DFT results

1. orthorhombic GaAl$_2$P$_2$N (space group Imm2, #44): DFT-PBEsol electron effective mass 0.22 m_0
2. rhombohedral Mg$_2$Ge$_2$N$_3$Cl$_3$ (space group R3, #146), (10$\bar{1}$0) plane strained biaxially by +3.6%: AM05 (remark: doubtful) directional harmonic mean hole mass ⟨1/m$_h$*⟩⁻¹ 0.937 m_0
3. Sc3RuC4 (space group Immm): vdW-DF (remark: doubtful: it includes the strain energy of another functional's geometry) formation enthalpy -0.60 eV atom⁻¹
4. cubic Laves phase ZrV$_2$: DFT-PBEsol atomic volume 16.1 Å^3/atom; vs observed: volume = 17.23 Å³/atom (diffraction)